Cs2ZnGeTe4 (space group I-42m)
functional: GW (G₀W₀@PBE)
theoretical bandgap energy: 1.82 eV

TaV2N (space group C2/m)
functional: MACE-MPA-0 (machine-learned potential)
G_H: 74.83 GPa
VRH Young's modulus: 197.7 GPa
Poisson's ratio ν_H in the Hill approximation: 0.321
longitudinal sound velocity v_l (polycrystalline): 5.323 km s⁻¹
isotropic aggregate V_S: 2.735 km s⁻¹
Debye characteristic temperature from elastic data: 394.9 K

Ti4C2PSe (space group P-6m2)
functional: LDA
atomic volume: 12.3 Å^3/atom

BaTe3 (space group P-421m)
functional: TASK
remark: doubtful: the result may owe much to the strain of another method's geometry
theoretical lowest direct band-gap energy E_dir: 1.249 eV

ordered AlP0.5As0.5 (space group Pmn21)
functional: r2SCAN
atomic volume: 21.7 Å^3/atom

Sc2AlN3 (space group Immm), ε_[010] = +2.4%, uniaxial
functional: DD-RSH-CAM
theoretical bandgap energy: 1.82 eV

RuSbAs (space group Pmn21), cell parameters taken from NiSbAs
functional: PET-OMat-S (machine-learned potential)
remark: without LO-TO splitting
highest phonon wavenumber at q = 0 (without LO–TO splitting): 286 cm-1

orthorhombic Cu2GeSe3 (space group Imm2)
functional: HSE12s
atomic volume: 21.9 Å^3/atom
experiment: Cu2GeSe3 (Cc): volume 21.48 Å³/atom (293 K, diffraction)

TaVN (space group P-3m1), on the lattice of TaNbN
functional: PBEsol
room-temperature resistivity: 27.0 μΩ·cm

BeZn4S3Se2 (space group R3m)
functional: r2SCAN
remark: without LO-TO splitting
highest phonon wavenumber at q = 0 (without LO–TO splitting): 595 cm-1

MnRh2Al3 (space group P4/mmm), on the lattice of MnCo2Al3
functional: LDA
magnetization M: 0.23 μ_B/atom

BaMg2CdGa (space group I4mm)
functional: r2SCAN
ρ_0λ along c: 15.76 10⁻¹⁶ Ω m²

NbPt2 (space group Immm), ε_[010] = +2%, uniaxial
functional: r2SCAN
remark: without LO-TO splitting
highest phonon wavenumber at q = 0 (without LO–TO splitting): 188 cm-1

ZrRuRhGa (space group F-43m), +2.25% [110]/[001] shear strain
functional: SevenNet-l3i5 (machine-learned potential)
remark: without LO-TO splitting
highest phonon wavenumber at q = 0 (without LO–TO splitting): 182 cm-1

Ag2CaSnS4 (space group I-42m)
functional: PET-MAD-S 1.6 (machine-learned potential)
formation energy per atom: -0.83 eV per atom

Zr2Si2TeSe (space group P4mm)
functional: LDA
average DOS within approximately ±0.2 eV of the Fermi level: 0.093 states/eV per atom